Computed values

orthorhombic Mn<sub>2</sub>GeO<sub>4</sub> [Pbam, No. 55] by HSE06 (remark: not the ground state) => average volume per atom 10 Å³ per atom
tetragonal La<sub>2</sub>Ni<sub>3</sub>MnSi<sub>4</sub> (lanthanum nickel manganese silicide) [P-4m2, No. 115] by PBEsol => average volume per atom 16 Å³ per atom
InAlN2 [Pna21] by r2SCAN => average volume per atom 13 Å³ per atom
monoclinic Sn<sub>2</sub>MnTe<sub>4</sub> (tin manganese telluride) [C2/m, No. 12] by PBEsol => average volume per atom 29 Å³ per atom
cubic RaPo [Fm-3m, No. 225] by r2SCAN => average volume per atom 51 Å³ per atom
orthorhombic PdPtF<sub>8</sub> (palladium platinum fluoride) [Imm2, No. 44] by PBEsol => average volume per atom 13 Å³ per atom
tetragonal ScPt<sub>6</sub>In intermetallic [P4/mmm, No. 123] by PBEsol => average volume per atom 16 Å³ per atom
monoclinic SrMo<sub>2</sub>S<sub>6</sub> (strontium molybdenum sulfide) [C2/m, No. 12] by PET-OMAD-S (machine-learned potential) => average volume per atom 23 Å³ per atom
monoclinic ZnCdSi<sub>2</sub>As<sub>4</sub> [C2, No. 5] by r2SCAN => average volume per atom 23 Å³ per atom
Au2ZnGeS4 [Pmn2_1, orthorhombic] by PET-OMAD-S (machine-learned potential) => average volume per atom 21 Å³ per atom
monoclinic BaSrCa<sub>2</sub>Zn<sub>4</sub>Sn<sub>4</sub> [C2/m, No. 12] by PET-OMat-S (machine-learned potential) => average volume per atom 28 Å³ per atom
monoclinic Ag<sub>2</sub>TeS<sub>3</sub> [Cc, No. 9] by HSE06 => average volume per atom 24 Å³ per atom [measured: volume 22.90 Å³/atom (diffraction)]
tetragonal BaAu<sub>2</sub>GaAl intermetallic [I-4m2, No. 119] by r2SCAN => average volume per atom 23 Å³ per atom
tetragonal Cd<sub>2</sub>SPo [I-42d, No. 122] by r2SCAN => average volume per atom 31 Å³ per atom
monoclinic Ga<sub>4</sub>Al<sub>5</sub>InP<sub>4</sub>Sb<sub>6</sub> [Cm, No. 8] by PBEsol => average volume per atom 26 Å³ per atom
cubic RhZnSn intermetallic [F-43m, No. 216] by r2SCAN => average volume per atom 19 Å³ per atom
calcite-type ScBO<sub>3</sub> by r2SCAN => average volume per atom 10 Å³ per atom [measured: volume 9.93 Å³/atom (diffraction)]
hexagonal AuRhO<sub>2</sub> (gold rhodium oxide) [P6<sub>3</sub>/mmc, No. 194] by PBEsol => average volume per atom 12 Å³ per atom
MoCo3Ge4 [R3] by PBEsol => average volume per atom 13 Å³ per atom
NdRhSi3 [I4mm] by SevenNet-l3i5 (machine-learned potential) => average volume per atom 18 Å³ per atom
TiAgCuAl [P4mm] by EAM (force field) => average volume per atom 16 Å³ per atom
La2TiZnBiAsO2 [I2_12_12_1] by PBEsol => average volume per atom 20 Å³ per atom
hexagonal MgZr<sub>6</sub>Sn intermetallic [P-6m2, No. 187] by HSE06 => average volume per atom 22 Å³ per atom
trigonal SrPt<sub>2</sub>CuSi<sub>2</sub> (strontium platinum copper silicide) [P-3m1, No. 164] by MACE-MPA-0 (machine-learned potential) => average volume per atom 18 Å³ per atom